Calculated properties

The (001) surface of Ti4Nb2Mo (P-1) (18.1 Å film) was studied in HSE06, where its theoretical VBM–CBM gap equals 0.0 eV.

Zinc on the palladium site (site 4 of 4) in trigonal Pd7Pt4Rh (P-3m1, #164) (3.57% Zn-doped) was studied in LDA, where its density of states within about 0.4 eV of the Fermi energy equals 1.601 states/eV per atom.

A neutral platinum vacancy in cubic Cu4PtNb (F-43m, #216) (24-atom cell, μ_i = μ_i(pure element)) was studied in rev-vdW-DF2 (remark: doubtful: it includes the strain energy of another functional's geometry), where its formation energy equals 3.5 eV.

Within r2SCAN+SOC, the (010) facet of monoclinic BiCuBaSe3 (P2_1/m, #11) (10.4 Å slab) is found to have an ionization energy of 4.2 eV.

trigonal SnLiRbBr6 (P312, #149) was studied in PBEsol (remark: doubtful), where its hole eff. mass (directional harmonic avg.) equals 1.697 m0.

The (001) facet of orthorhombic Mo6WTa5 (Immm, #71) (6.8 Å slab) was studied in r2SCAN, where its γ_surf equals 3.1 J/m2.

orthorhombic UZrS2Se2 (Pmn2_1, #31) was studied in HSE06 (remark: doubtful: it includes the strain energy of another functional's geometry), where its mixing energy relative to USSe and ZrSSe in the Pnma structure equals 21.75 meV atom⁻¹.

Ni3Au2CuSn6 (P-31m) was studied in r2SCAN, where its volume equals 19 Å3/atom.

A neutral fluorine interstitial in hexagonal PbFrCO3F (P-6m2, #187) (28-atom supercell) was studied in PBEsol, where its theoretical maximum gap around the Fermi energy equals 3.438 eV and its theoretical gap between the highest occupied and lowest unoccupied levels equals 0.000 eV.

Within r2SCAN+D3(BJ)+SOC, the (100) facet of tetragonal Bi2RhCa (P4/nmm, #129) (9.0 Å slab) is found to have a work function of 3.7 eV.

Within PBEsol, Sc3InZn2N2 (Amm2) is found to have a heat of formation of -0.9 eV/atom.

Within PBEsol, Ca2Au2AsSb (P3m1) is found to have a density of states within about 0.4 eV of the Fermi energy of 0.131 states/eV per atom.

Co10CuNi (Cm) was studied in MACE-MPA-0 (machine-learned potential), where its heat of formation equals 0.0 eV/atom.

Within PET-MAD-S 1.6 (machine-learned potential), sulfur on the phosphorus site in monoclinic Zn2Si2PAs3 (C2, #5) (on 1 of 4 sublattice sites) is found to have a substitutional energy of 0.1 eV.

Within MS1, orthorhombic CrHfSi (Pnma, #62) is found to have a density of states within about 0.4 eV of the Fermi energy of 0.468 states/eV per atom.

The (111) facet of cubic diamond (carbon) (8.2 Å slab, dangling bonds saturated with H) was studied in HSE06, where its theoretical direct band gap equals 3.567 eV. Experimentally, bulk C (Fd-3m) has a smallest direct gap of 7.3 eV (ultraviolet reflectance with Kramers-Kronig analysis).

Within PBEsol, the (100) facet of monoclinic PtTe5 (P2/m, #10) (10.2 Å slab) is found to have a work function of 4.7 eV.

Within r2SCAN, In8Al2As8BiSb (Pm) is found to have a heat of formation of -0.3 eV/atom.

The (100) facet of tetragonal Zn2Rh5Ti (I4/mmm, #139) (7.8 Å slab) was studied in r2SCAN, where its ⟨d_NN⟩ equals 2.565 Å, its extent of the slab's atomic coordinates along the surface normal equals 6.212 Å and its closest atom–atom distance equals 2.514 Å.

Within MACE-MPA-0 (machine-learned potential), tetragonal FeCrRe8Si6 (I-42m, #121) is found to have a Voigt–Reuss–Hill shear modulus of 107.8 GPa, a Hill Young's modulus E_H of 290.8 GPa, an ω_max(Γ) of the simulation cell of 435.2 cm^-1, a mixing energy relative to Re4CrSi3 and Re4FeSi3 in the I4/mcm structure of 0.183 meV atom⁻¹, a Poisson's ratio (Hill) of 0.349 and an aggregate compressional wave velocity V_P of 5.759 km s⁻¹.

tetragonal Rh2FeHf3 (P4/mmm, #123) was studied in PBEsol, where its unit-cell parameter a equals 3.189 Å, its c-axis lattice parameter equals 9.606 Å, its density ρ equals 13.55 g/cm^3, its ⟨d_NN⟩ equals 2.742 Å and its closest atom–atom distance equals 2.713 Å.

Within PBEsol, a neutral zinc vacancy in monoclinic Zn2Au2Pd5 (C2/m, #12) (36-atom cell, μ_i = μ_i(pure element)) is found to have a formation energy of 2.3 eV.

monoclinic CaSrBa2Se3S (Pm, #6) was studied in GLLB-SC, where its theoretical VBM–CBM gap equals 4.0 eV.

The (010) facet of orthorhombic PtGeTe (Pca2_1, #29) (18.9 Å slab) was studied in PET-MAD-S 1.6 (machine-learned potential), where its γ_surf equals 0.6 J/m2.

Within MACE-MPA-0 (machine-learned potential), monoclinic InAlZn2La2 (Cm, #8) is found to have a Voigt–Reuss–Hill shear modulus of 30.42 GPa, a Hill Young's modulus E_H of 76.99 GPa, a mixing energy relative to LaZnAl and LaZnIn in the C2/m structure of 3.283 meV atom⁻¹, a Poisson's ratio (Hill) of 0.265, an aggregate compressional wave velocity V_P of 3.923 km s⁻¹ and a polycrystalline shear wave velocity of 2.217 km s⁻¹.

The (010) facet of monoclinic MoTi5C6 (C2/m, #12) (13.7 Å slab) was studied in PBEsol, where its γ_surf equals 3.7 J/m2.

Within PBEsol, zirconium on the titanium site (site 4 of 4) in tetragonal NbTi4Hf2N7 (I4mm, #107) (25% Zr-doped) is found to have a density of states within about 0.4 eV of the Fermi energy of 0.402 states/eV per atom.

An atomically thin sheet of monoclinic RhBiBr6 (C2, #5) (layer count 1) was studied in r2SCAN+rVV10, where its ionization energy equals 6.6 eV.

VRhNiZn (P4mm) was studied in PBEsol+DMFT, where its max. long-lived d moment (PM state) equals 0.442 Bohr magnetons, its largest instantaneous d-shell magnetic moment equals 1.935 Bohr magnetons and its quasi-particle mass in units of the bare band mass equals 1.399.

The (11-20) surface of Au4In3Sb3 (P3m1) (4.6 Å film) was studied in PBEsol, where its density of states within about 0.2 eV of the Fermi energy equals 0.488 states/eV per atom.

Within vdW-DF3-opt1, ScIrBi (F-43m) is found to have a theoretical VBM–CBM gap of 0.0 eV.

Within r2SCAN, a neutral iridium vacancy in tetragonal Rh9IrTi2 (P4/mmm, #123) (48-atom supercell) is found to have a mean outward relaxation of the nearest neighbours around the defect of -0.009 Å and a maximum host-atom displacement Δr_max of 0.103 Å.